Computed values

At the r2SCAN level, scandium oxysulfide in Immm, #71 shows a volume of 16 Å³/atom. Measurements on Sc2O2S (P63/mmc) find a volume of 13.43 Å³/atom (diffraction).
According to PBEsol, Ag2LaPtGa in I4mm has a formation energy of -0.5 eV/atom.
At the PBEsol level, CoRh₂Ni₃Zn₆ in Immm, #71 shows a formation energy of -0.3 eV/atom.
According to r2SCAN, Fr₂K₆Te₃Se in Fmm2, #42 has a hole mass (harmonic mean over directions) of 1.807 m_e.
At the r2SCAN+D4 level, K3RbI4 in Cmmm shows a calculated smallest direct gap of 4.569 eV.
At the r2SCANh level, ordered Mg₀.₅Cd₀.₅Te in P-4m2, #115 (biaxial ε_∥ = +2.4%, (001) plane) shows a volume of 35 Å³/atom.
At the HSE06 level, Ba2Au4ZnGaIn2 in C222 shows a volume of 25 Å³/atom.
According to HISS, InGeGaTe₃ in Fmm2, #42 has a calculated band gap of 0.0 eV.